DFT results

When yttrium tantalate in Pmn21, no. 31 is calculated with DFT (PBEsol), the Debye temperature from elastic constants is 250.1 K.
We ran MS2 on heazlewoodite (trinickel disulfide) (-2.4% [11-20] uniaxial strain) and found that its atomic volume is 12.9 Å³/atom. In experiments on unstrained Ni3S2 (R32), the volume is 13.60 Å³/atom (diffraction).
When cubic hafnia is calculated with MACE-MPA-0+D3(BJ) (machine-learned potential), the Debye temperature from elastic constants is 496.0 K. Measurements on HfO2 (P21/c) find a Debye temperature of 484 K (polycrystal, from elastic constants, from sonic-resonance elastic moduli).
When Mo4SSe7 in Pm, no. 6 (+2.4% [100] uniaxial strain) is calculated with rVV10, the calculated minimum vertical band gap is 1.070 eV.
When Cd2SeTe in R3m, no. 160 is calculated with DFT-LDA, the total energy with respect to the P-4m2 structure is 4.24 meV atom⁻¹.
When Mo3Re7 in P3m1 is calculated with SevenNet-l3i5 (machine-learned potential) (remark: without LO-TO splitting), the highest phonon wavenumber at q = 0 (without LO–TO splitting) is 211 cm-1.
We ran DFT-LDA on CdMgSe2 in R3m, no. 160 (cell parameters taken from MgZnSe2) and found that its lowest zone-center optical phonon frequency (negative if imaginary) is 11.84 cm-1.
We ran SevenNet-0 (machine-learned potential) on CuAl in Pm-3m, no. 221 and found that its E_f is -0.19 eV per atom. In the lab, CuAl (C2/m) shows a formation enthalpy of -9.8 kcal/mol (298 K).
We ran DFT (PBEsol) on MoWCd2O8 in P2, no. 3 (+2.4% [001] uniaxial strain) and found that its atomic volume is 12.5 Å³/atom.
When SiGe3O8 in Immm, no. 71 ((001) biaxial strain, ε = -3%) is calculated with rigid-ion Morse (force field), the atomic volume is 8.8 Å³/atom.
When SnNiAg2 in Pm, no. 6 ((001) biaxial strain, ε = +0.75%) is calculated with r2SCAN meta-GGA, the density of electronic states g(E) within roughly 0.2 eV on either side of the Fermi level is 0.404 states/eV per atom, the E_strained − E_unstrained is 0.653 meV atom⁻¹ and the ⟨σ_∥⟩ (tension positive) is 0.809 GPa.
When a two-dimensional structure of SnSiS2Se2 is calculated with HSE06@PBE, the calculated band-gap energy is 0.88 eV.